First-principles data

Compound & Space group & System & Functional & Remark & Result & measured \\
\hline
ordered SrHf$_{0.5}$Zr$_{0.5}$O$_3$ & I4/m & - & DFT-r2SCAN & - & mean electron mass 0.67 electron masses & - \\
Bi$_3$AsSe$_6$ & - & two-dimensional (2D) nanosheet, uniaxial strain of +1.2% parallel to the shortest primitive vector & PBE0@PBE & doubtful & ionization potential 6.52 eV & - \\
Sn$_2$Ni$_2$CuAg$_3$ & P$\bar{4}$m2 & under biaxial strain of -1.6% in the (001) plane & DFT-PBEsol & - & volume 15.3 Å³ per atom & - \\
Mo3TiN4 & R-3m & - & MACE-MPA-0 (machine-learned potential) & - & energy of formation -0.57 eV per atom & - \\
BaSrHfSnO6 & Pmmm & - & SevenNet-0 (machine-learned potential) & - & volume 14.4 Å³ per atom & - \\
NiPt$_2$Co & Pmmm & under biaxial strain of -4.5% in the (001) plane & DFT-PBE & - & calculated band gap 0.00 eV & - \\
WSSe & Cm & +0.8% biaxial strain in the (100) plane & PBE+D3(BJ) & - & lattice constant a 25.56 Å; lattice constant b 3.242 Å; lattice constant c 5.610 Å; density 8.635 g/cm³; mean distance to the nearest neighbour 2.454 Å; shortest distance from S to its first shell of neighbours 2.405 Å & - \\
ordered Ta$_{0.25}$Nb$_{0.75}$P & Pmm2 & under biaxial strain of +1.2% in the (010) plane & DFT-PBEsol & - & energy relative to the unstrained cell 4.371 meV/atom; mean in-plane stress, positive in tension 3.837 GPa & - \\
InAlO3 & I4/mcm & - & vdW-DF-cx & - & mean electron mass 0.21 electron masses & - \\
SnSi3O8 & P3m1 & - & MACE-MPA-0 (machine-learned potential) & - & volume 19.8 Å³ per atom & - \\
ordered GaSe$_{0.75}$S$_{0.25}$ & P3m1 & - & PBE+D3(BJ) & doubtful & density 4.814 g/cm³; lattice constant c 15.71 Å & - \\
θ-Al$_2$O$_3$ & C2/m & - & SCAN & - & calculated smallest direct gap 5.693 eV & Al2O3 (corundum, R-3c): band gap 9.1 eV (300 K, normal-incidence specular reflectance) \\
defect chalcopyrite Al$_2$HgTe$_4$ & - & 2 GPa & PBE0 & - & calculated band gap 2.45 eV & - \\
ordered CuCl$_{0.8}$Br$_{0.2}$ & I4/mmm & - & PBEsol0 & - & calculated smallest direct gap 4.277 eV & - \\
1T-PtS$_2$ & - & - & rev-vdW-DF2 & - & volume 18.1 Å³ per atom & volume 18.26 Å³/atom (diffraction) \\
AgHg$_2$F$_3$ & P$\bar{3}$m1 & - & DFT-PBE & - & density of states within about 0.2 eV of the Fermi level 0.258 states/eV per atom & - \\